Calculated properties

compound  symmetry  system  functional  remark  result  measured
monoclinic MgZrGa6 intermetallic  #8  -  r2SCAN+D3(BJ)-ATM  doubtful: it includes the strain energy of another functional's geometry  E_form -0.26 eV atom⁻¹  -
tetragonal AgCu2Al intermetallic  #123  -  DFT (r2SCAN)  -  density ρ 7.965 g/cm³; average distance from each atom to its closest neighbor 2.650 Å; a-axis length 3.903 Å; cell parameter along the c axis 3.584 Å; mean distance d_avg of the 12 nearest atoms from the Ag site 2.686 Å  -
Ru3Ga2B2  Cmmm  -  DFT (r2SCAN)  -  E_form -0.24 eV atom⁻¹  -
rhombohedral Ti3Te2Se  #155  in the Zr3Te2Se lattice  DFT-PBEsol  -  elastic constant C44 57.33 GPa; Poisson's ratio (Voigt–Reuss–Hill average) 0.155; aggregate compressional wave velocity VP 4.373 km s⁻¹; transverse sound velocity vt of the polycrystalline aggregate 2.795 km s⁻¹; θD^el 325.8 K  -
orthorhombic Na2SnS2Te  #44  -  PET-OMat-S (machine-learned potential)  -  V/N 32.9 Å3/atom  -
tetragonal Cs2SH2Br4  #139  -  hybrid DFT (HSE06)  -  density ρ 3.385 g/cm³; average distance from each atom to its closest neighbor 2.468 Å; a-axis length 7.614 Å; cell parameter along the c axis 10.48 Å; mean first-shell distance at the H site 1.627 Å  -
TaW3Se8  Imm2  +0.5% uniaxial strain along [100]  r2SCAN+D3(BJ)  -  V/N 20.9 Å3/atom  -
monoclinic lithium iron iodide LiFeI4  #10  ↑↓↑↓ spin stacking of (100) planes  r2SCAN+rVV10  -  density ρ 4.950 g/cm³; average distance from each atom to its closest neighbor 2.784 Å  -
tetragonal Sc3Co2Zn intermetallic  #123  -  DFT-PBEsol  -  density ρ 5.604 g/cm³; average distance from each atom to its closest neighbor 2.691 Å; a-axis length 3.102 Å; cell parameter along the c axis 9.794 Å; mean first-shell distance at the Sc site 2.878 Å  -
orthorhombic CTe2  #60  at a pressure of 0.5 GPa  DSH  -  calculated smallest direct gap 1.564 eV  -
orthorhombic Ba3SiSe  #74  -  DFT (LDA)  -  E_form -0.98 eV atom⁻¹  -
tetragonal V2Pt3Zn intermetallic  #123  -  DFT (r2SCAN)  -  a-axis length 2.730 Å; cell parameter along the c axis 11.36 Å; density ρ 14.76 g/cm³; average distance from each atom to its closest neighbor 2.685 Å; minimum first-shell distance around Zn 2.719 Å; maximum distance from Zn to its first-shell neighbors 2.730 Å  -
monoclinic AlInB8P6Sb4  #6  +2% [010] uniaxial strain, lateral dimensions fixed  DFT-PBEsol  -  ΔE vs. the undeformed cell 3.938 meV atom⁻¹; axial stress under uniaxial loading (tensile positive) 4.100 GPa  -
rhombohedral Ta7Cu6 intermetallic  #166  +1% isotropic strain within the (0001) plane  PET-MAD-S 1.6 (machine-learned potential)  -  V/N 15.1 Å3/atom  -
orthorhombic indium telluride InTe2  #63  -  r2SCAN+D3(BJ)  doubtful: it relaxed to a cell whose proportions differ from the given one's by over 8%  V/N 30.7 Å3/atom  -
tetragonal SeO3  #114  at a pressure of 4 GPa  GW (G0W0 from r2SCAN)  -  calculated smallest direct gap 5.178 eV  -
Mn3FeB3C  Pm  -  PET-OMat-S (machine-learned potential)  -  V/N 8.1 Å3/atom  -
orthorhombic V11Mo intermetallic  #71  -  DFT (r2SCAN)  -  a-axis length 4.217 Å; unit cell dimension b 5.991 Å; cell parameter along the c axis 12.76 Å; density ρ 6.759 g/cm³; average distance from each atom to its closest neighbor 2.561 Å  -
CoVAl  I4mm  -  optB88-vdW  -  density of electronic states g(E) within roughly 0.2 eV on either side of the Fermi level 0.952 states/eV per atom; Fermi velocity averaged over the Fermi surface 2.028 10⁵ m/s  -
orthorhombic In4BPAs4  #44  -  hybrid DFT (HSE06)  -  calculated energy gap 0.44 eV  -
triclinic YAl5As5Se  #1  -  DFT (r2SCAN)  -  density of electronic states g(E) within roughly 0.4 eV on either side of the Fermi level 0.152 states/eV per atom  -
tetragonal molybdenum chromium silicide Mo4CrSi3  #140  -  DFT-PBEsol  -  V/N 13.5 Å3/atom  -
trigonal Co3Pd2 intermetallic  #164  -  EAM (force field)  -  elastic constant C44 53.22 GPa; Poisson's ratio (Voigt–Reuss–Hill average) 0.355; aggregate compressional wave velocity VP 5.118 km s⁻¹; transverse sound velocity vt of the polycrystalline aggregate 2.423 km s⁻¹; θD^el 346.9 K  -
orthorhombic tungsten vanadium carbide WV2C  #63  +3% [100] uniaxial strain, lateral dimensions fixed  OFR2  -  density of electronic states g(E) within roughly 0.2 eV on either side of the Fermi level 0.486 states/eV per atom  -
BaSiS3  C2/m  -  hybrid DFT (HSE06)  -  calculated smallest direct gap 4.108 eV; harmonic mean of the directional hole effective masses 1.563 mₑ  -
Tl2CdZnF6  Fm-3m  -  AM05  -  V/N 15.7 Å3/atom  -
orthorhombic CoPtGeSi  #26  -  DFT (r2SCAN)  -  V/N 13.8 Å3/atom  -
orthorhombic CoIrAg14 intermetallic  #65  -  hybrid DFT (HSE06)  doubtful: it includes the strain energy of another functional's geometry  E_form 0.14 eV atom⁻¹  -
orthorhombic Mg5Ag6Pb intermetallic  #71  -  DFT-PBEsol  -  bulk modulus B 70 GPa  -
tetragonal PuIn3 intermetallic  #123  -  DFT (r2SCAN)  not the ground state  density of electronic states g(E) within roughly 0.4 eV on either side of the Fermi level 0.940 states/eV per atom; largest local magnetic moment (spin contribution) 5.242 Bohr magnetons  -
Mn3Si  P63/mmc  spins 120° order  DFT (r2SCAN)  doubtful  V/N 12.8 Å3/atom  Mn3Si (Fm-3m): volume 11.71 Å³/atom (diffraction)
Ti4N3  I4/mmm  -  v2-sregTM  -  spectral reflectance at 589 nm 56.48 %; index of refraction at 589 nm 2.637; extinction coefficient κ (λ = 589 nm) 3.318; index of refraction at 193 nm 2.047; extinction coefficient κ (λ = 193 nm) 1.790  -